First-principles data

We ran GGA-PBEsol on Mg3PbSe4 [P-43m] and found that its energy of formation is -0.94 eV per atom. When D022-Ga3Ti (-0.5% biaxial strain in the (001) plane) is calculated with r²SCAN, the volume is 15.3 Å³ per atom. Measurements on unstrained Ga3Ti (I4/mmm) find a volume of 15.67 Å³/atom (diffraction). We ran r²SCAN on B2 AuMg [Pm-3m, #221] and found that its volume is 17.4 Å³ per atom. In the lab, it shows a volume of 17.31 Å³/atom (diffraction). We ran LDA on rocksalt calcium monosulfide [Fm-3m, #225] and found that its volume is 21.5 Å³ per atom. When it is measured, the volume is 23.03 Å³/atom (diffraction). When hcp yttrium is calculated with PET-OMAD-S (machine-learned potential), the bulk modulus is 36 GPa. In the lab, it shows a bulk modulus of 41 GPa (hcp). When villiaumite (sodium fluoride) is calculated with GGA-PBE, the Poisson's ratio (Hill average) is 0.231, the longitudinal speed of sound in a polycrystal is 5.620 km/s, the transverse speed of sound in a polycrystal is 3.323 km/s and the elastic Debye temperature is 464.7 K. As measured, NaF (Fm-3m) has a Poisson's ratio of 0.24, a longitudinal speed of sound of 5.66 km/s (cubic, single crystal, 298 K), a transverse speed of sound of 3.34 km/s (rock salt, polycrystal) and a Debye temperature of 492 K (from elastic constants at 4.2 K). We ran LDA on ZnSiN2 [R3m] (+0.75% biaxial strain in the (0001) plane) and found that its mean electron mass is 0.23 electron masses. We ran GGA-PBEsol on LaRuSi [P4/nmm] and found that its density of states within about 0.2 eV of the Fermi level is 0.724 states/eV per atom, its Drude plasma energy (mean over directions) is 3.582 eV, its Drude plasma energy (in the basal plane) is 3.334 eV, its Drude plasma energy (along c) is 4.032 eV, its resistivity times mean free path, ρλ (mean over directions) is 14.94 10⁻¹⁶ Ω m² and its resistivity times mean free path, ρλ (in the basal plane) is 17.07 10⁻¹⁶ Ω m². When purple plague (AuAl2) [Fm-3m] is calculated with r²SCAN, the density of states within about 0.2 eV of the Fermi level is 0.293 states/eV per atom, the mean Fermi velocity is 11.23 10⁵ m/s, the Drude plasma energy (mean over directions) is 7.700 eV and the resistivity times mean free path, ρλ (mean over directions) is 10.21 10⁻¹⁶ Ω m². We ran PBEsol on HSE06 bands + spin-orbit coupling on wurtzite indium mononitride and found that its hole mobility at 300 K (mean over directions) is 50.71 cm²/(V s), its hole mobility at 300 K (in the basal plane) is 55.13 cm²/(V s), its hole mobility at 300 K (along c) is 41.86 cm²/(V s), its hole mobility at 300 K (along the stress) is 41.86 cm²/(V s) and its hole mobility at 300 K (across the stress, on average) is 55.13 cm²/(V s). As measured, it has a hole mobility of 30 cm²/(V s) (wurtzite, 300 K). We ran PBEsol on HSE06 bands + spin-orbit coupling on Zn2STe [P3m1] (-3% biaxial strain in the (0001) plane) and found that its electron mobility at 300 K (mean over directions) is 480.8 cm²/(V s), its electron mobility at 300 K (in the strained plane, on average) is 438.1 cm²/(V s), its electron mobility at 300 K (normal to the strained plane) is 566.3 cm²/(V s), its hole mobility at 300 K (mean over directions) is 178.4 cm²/(V s), its hole mobility at 300 K (in the strained plane, on average) is 252.4 cm²/(V s) and its hole mobility at 300 K (normal to the strained plane) is 30.36 cm²/(V s). When VMoC [R3m] is calculated with optB88-vdW (remark: doubtful: it includes the strain energy of another functional's geometry), the energy of formation is -0.26 eV per atom. When tetragonal YGaN2 [P-4m2, #115] is calculated with WC, the hole mass (harmonic mean over directions) is 1.365 m_e. When ε-titanium(II) hydride [I4/mmm, #139] (at 7.5 GPa) is calculated with GGA-PBE, the volume is 6.8 Å³ per atom. In experiments on TiH2 (I4/mmm) at ambient pressure, the volume is 7.25 Å³/atom (diffraction). When L12 SnPd3 [Pm-3m, #221] (on the lattice of Pd3Pb) is calculated with PET-OMAD-S (machine-learned potential), the longitudinal speed of sound in a polycrystal is 4.124 km/s, the transverse speed of sound in a polycrystal is 2.109 km/s and the elastic Debye temperature is 276.4 K. When rhombohedral YRbTe2 [R-3m, #166] is calculated with GGA-PBEsol, the hole mass (harmonic mean over directions) is 0.317 m_e, the shear modulus (Hill average) is 17.83 GPa, the Young's modulus (Hill average) is 44.64 GPa, the elastic constant C11 is 55.49 GPa and the elastic constant C12 is 15.50 GPa.